formula  symmetry  case  method  remark  result  measured
ordered SrZr0.5Ti0.5O3  I4/m, No. 87  -  HSE03  -  theoretical minimum direct energy gap 4.012 eV  -
Tl2CdGeTe4  I-42m, No. 121  -  revPBE  -  theoretical electronic band gap 0.45 eV  -
1T-hafnium(IV) sulfide  -  -  r²SCAN+rVV10  without LO-TO splitting  highest Γ-point phonon frequency 337 1/cm  highest zone-centre phonon 336 cm⁻¹ (single crystal, Raman scattering)
LaPd2  P6/mmm  -2% biaxial strain in the (0001) plane  PBE  -  volume 22.5 Å3/atom  -